When Hg3Mg2O5 in #44 is calculated with LDA, the atomic volume is 14.3 Å³/atom.
When AgK2SbCl6 in #225 is calculated with PBEsol, the atomic volume is 28.7 Å³/atom.
When AgAu in #194 is calculated with PBE, the atomic volume is 21.3 Å³/atom.
When WP2 in C2/m (-0.8% uniaxial strain along [010]) is calculated with PET-OMat-S (machine-learned potential), the atomic volume is 14.9 Å³/atom. Experiment gives unstrained WP2 (C2/m) a volume of 14.60 Å³/atom (diffraction).